rVV10 gives rock-salt lead monoselenide (space group Fm-3m, No. 225) (-0.5% (110) biaxial strain) a cell volume per atom of 30.2 A^3/atom. Experiment gives unstrained PbSe (Fm-3m) a volume of 28.71 Å³/atom (diffraction).
r2SCAN+D3(BJ) gives SrN3F (space group P21/m) a cell volume per atom of 14.1 A^3/atom.